First-principles data

HgIn (R-3m), -2.25% biaxial strain in the (0001) plane, other dimensions held / rSCAN / density of states within about 0.2 eV of the Fermi energy: 0.411 states/eV per atom / Fermi velocity averaged over the Fermi surface: 12.74 10⁵ m/s
Cr2NiO3 (P-3m1) / HSEsol / magnetic moment per atom: 0.00 Bohr magnetons per atom
MgAl2SnO6 (P-3m1), -3% biaxial strain in the (0001) plane, other dimensions held / HSE06 / calculated energy gap: 1.57 eV
ordered ThSbTe0.5Se0.5 (P21/m), at 3 GPa / optB86b-vdW / density of states within about 0.4 eV of the Fermi energy: 0.537 states/eV per atom
TiCu (R-3m) / r²SCAN / Fermi-level density of states: 1.102 states/eV per atom / Fermi velocity averaged over the Fermi surface: 3.887 10⁵ m/s
berlinite aluminium orthophosphate, +6.75% shear strain between [0001] and [11-20] / PBE / calculated energy gap: 5.47 eV; vs experiment: unstrained AlPO4 (phase not stated): optical gap 8.1 eV
Au2ZnSiSe4 (I-4) / optB88-vdW / enthalpy of formation: -0.21 eV/atom
HfSSe (P3m1), +0.5% biaxial strain in the (0001) plane / PBE+D3(BJ) / lattice parameter a: 3.674 angstrom / c: 5.913 angstrom / theoretical density: 6.954 g/cm^3 / mean nearest-neighbor separation: 2.583 angstrom / shortest Hf–neighbor distance in the first coordination shell: 2.538 angstrom / first-shell Hf bond distance (max.): 2.672 angstrom
ordered W0.5Mo0.5O3, freestanding sheet / LDA (remark: doubtful) / electron affinity (EA): 7.81 eV
ordered ZnS0.25Se0.25Te0.5 (P3m1) / Stillinger-Weber (force field) / B_0: 86 GPa
FeNiTe2 (P-3m1), -1.5% biaxial strain in the (10-10) plane / LDA / average volume per atom: 16.8 Å³ per atom
η2-AlCu, +4.5% uniaxial strain along [001] / MACE-MPA-0 (machine-learned potential) / average volume per atom: 14.4 Å³ per atom; vs experiment: unstrained AlCu (C2/m): volume 14.03 Å³/atom (diffraction)
RhCo (P3m1), +2.4% biaxial strain in the (0001) plane, other dimensions held / rSCAN / magnetic moment per atom: 1.33 Bohr magnetons per atom
wurtzite AlSb (P63mc) / PBE+D3 (remark: without LO-TO splitting) / maximum zone-center phonon frequency (no LO-TO splitting): 321 cm⁻¹; vs experiment: AlSb (F-43m): highest zone-centre phonon 319 cm⁻¹ (infrared reststrahlen reflectivity)
Mo3SnTe8 (Pmm2) / LDA / calculated energy gap: 0.00 eV
WHf2ReS5Se3 (Pm) / rev-vdW-DF2 (remark: doubtful: it includes the strain energy of another functional's geometry) / enthalpy of formation: -1.02 eV/atom
Mg2ZnO3 (P-3m1), -0.8% uniaxial strain along [0001] / GW (G₀W₀@PBE) / calculated energy gap: 5.29 eV
MgZn4S5 (R3m) / PBE / calculated energy gap: 2.14 eV
ordered Mg0.5Hg0.25Zn0.25O (I4mm) / PBEsol / density of states within about 0.4 eV of the Fermi energy: 0.070 states/eV per atom
BaSrTi2O6 (P4/mmm), on the lattice of BaSrHf2O6 / PBE (remark: doubtful) / harmonic average of the effective mass of holes over crystal directions: 1.264 m₀
half-Heusler MnPtSn (F-43m) / r²SCAN / magnetic moment per atom: 1.31 Bohr magnetons per atom; vs experiment: saturation moment per atom 1.17 μB (C1b)
AgScBi2O7 (I-4m2), at 2.5 GPa / HSE06 / calculated energy gap: 0.00 eV
H2CdGeO4 (Pm), +1% biaxial strain in the (001) plane / PBEsol / average volume per atom: 9.0 Å³ per atom
AlSe, sheet / PBEsol / enthalpy of formation: -0.66 eV/atom
GaB5N3As3 (Cm) / PBEsol / Ga-site bond length averaged over the 3 nearest neighbours: 2.100 angstrom
Li2PCl5 (I4/m) / SevenNet-l3i5 (machine-learned potential) / average volume per atom: 21.8 Å³ per atom
MgSn7O8 (I4mm), +3.6% shear strain between [100] and [001] / MACE-MPA-0+D3(BJ) (machine-learned potential) / energy relative to the unstrained structure: 1.322 meV/atom / stress in shear: 0.640 GPa
SnSiO4 (P21), -0.75% uniaxial strain along [001] / PBEsol / first-shell O bond distance (max.): 1.643 angstrom
ordered Mg0.5Zn0.5O (R-3m) / LDA / wavenumber of the lowest-lying optical phonon at the Brillouin zone centre (negative if imaginary): 173.0 cm⁻¹ / direction-averaged optical dielectric constant: 3.916 / long-wavelength refractive index n_∞ averaged over polarisation directions: 1.979 / n_e − n_o: -0.019
Zr3HfO8 (Amm2), -2% uniaxial strain along [100] / SevenNet-0 (machine-learned potential) / energy relative to the unstrained structure: 2.869 meV/atom / uniaxial stress (tension positive): -3.981 GPa
ordered Al0.5Ga1.5O3 (R3), +1.5% biaxial strain in the (0001) plane / PBE / conduction-band effective mass: 0.24 m₀
rutile-type zirconium(IV) oxide / LDA / average volume per atom: 12.3 Å³ per atom; vs experiment: ZrO2 (P21/c): volume 11.74 Å³/atom (diffraction)